{"formula": "Hf2SiS6", "sg": "P-31m, #162", "xc": "r²SCAN+rVV10", "volume [Å³ per atom]": 21.4}
{"formula": "D022 VPd3", "sg": "I4/mmm, #139", "case": "(001) plane strained biaxially by +1%", "xc": "HISS", "remark": "doubtful", "volume [Å³ per atom]": 15.1, "observed": "unstrained VPd3 (I4/mmm): volume = 14.34 Å³/atom (diffraction)"}
{"formula": "TaPt", "sg": "Amm2, #38", "xc": "OFR2", "volume [Å³ per atom]": 16.3}
{"formula": "YLaAl2O6", "sg": "R-3, #148", "xc": "SevenNet-l3i5 (machine-learned potential)", "volume [Å³ per atom]": 14.0}
{"formula": "In2Ga3As4Bi", "sg": "I-4m2, #119", "xc": "PET-MAD-S 1.6 (machine-learned potential)", "volume [Å³ per atom]": 26.7}
{"formula": "Be2SnGeAs4", "sg": "I-4, #82", "case": "(001) plane strained biaxially by +1%", "xc": "PBEsol", "volume [Å³ per atom]": 21.0}
{"formula": "C5H3ClN2O2", "sg": "P1, #1", "xc": "HSE06+D3(BJ)", "volume [Å³ per atom]": 11.7, "observed": "volume = 11.50 Å³/atom (100 K, diffraction)"}
{"formula": "InNbO4", "sg": "C2/m", "xc": "PET-OMAD-S (machine-learned potential)", "volume [Å³ per atom]": 14.3, "observed": "InNbO4 (P2/c): volume = 11.96 Å³/atom (diffraction)"}